PBEsol run on TiNi₃Si₈ (C2/m, no. 12), Si-site Al (Al(Si)) (site 2 of 4), 1 in every 24 substituted finished: substitution energy = -0.53 eV
MACE-MPA-0 (machine-learned potential) run on Y₂N(11-20) surface (R-3m, no. 166), 8.7-Å-thick slab finished: surface energy = 1.12 J/m²
PBEsol run on HfPtSi (Pnma, no. 62) finished: volume = 15.8 Å³ per atom [expt.: volume = 15.91 Å³/atom (diffraction)]
PBEsol run on PtTe5 (P2/m) finished: volume = 28.3 Å³ per atom
r2SCAN+SOC run on Rh₂Pt(0001) surface (P-3m1, no. 164), 6.6-Å-thick slab finished: surface energy = 2.45 J/m²
LDA run on Sr₃Ca₅Ni₂S₁₂ (R32, no. 155) finished: theoretical band gap = 0.36 eV
r2SCAN+D3(BJ) run on In₂GaAlO₆ (P1, no. 1), neutral In vacancy (V(In)) (4-fold site), supercell size: 30 atoms (remark: doubtful: the moment doesn't fit the electron count, so bands are partly filled on this k-mesh) finished: net spin moment of the cell = 2.109 μB, largest spin moment on one atom = 0.697 μB
r2SCAN+D3(BJ)-ATM run on HfSbSe₄ (C2/m, no. 12) finished: density of states within about 0.4 eV of the Fermi level = 0.287 states/eV per atom
PBEsol run on InBi2Se4 (Pbam) finished: formation energy = -0.33 eV per atom
r2SCAN+D3(BJ) run on IrSnSe₄ (C2/m, no. 12), Se-site Cl (Cl(Se)) (next to 1 Ir and 2 Sn), 1 in every 24 substituted finished: density of states within about 0.4 eV of the Fermi level = 0.531 states/eV per atom
r2SCAN run on CaSbF₆ (R-3, no. 148) finished: volume = 19.6 Å³ per atom
HSE06 run on Nb3S4 (P63/m), Ti substituting for Nb, 1 in 12 finished: substitution energy = -0.57 eV
PBEsol run on Rh₅Pd(1 1 0) surface (P4/mmm, no. 123), 7.6-Å-thick slab finished: work function = 5.24 eV
HSEsol run on BaRh₂Zn (R-3m, no. 166) finished: density of states within about 0.2 eV of the Fermi level = 0.328 states/eV per atom, mean Fermi velocity = 5.148 10⁵ m/s
r2SCAN run on Sr₄Nb₃O₁₀ (I4/mmm, no. 139), neutral Nb vacancy (V(Nb)) (site 1 of 2), supercell size: 34 atoms finished: density of states within about 0.4 eV of the Fermi level = 0.043 states/eV per atom
r2SCAN run on ordered W₂.₅Mo₂.₅Ge₃ (P1, no. 1), neutral Ge vacancy (V(Ge)) (next to 5 Mo and 5 W), supercell size: 32 atoms finished: mean outward shift of the defect site's first shell of neighbours = -0.071 Å, largest shift of a host atom = 0.160 Å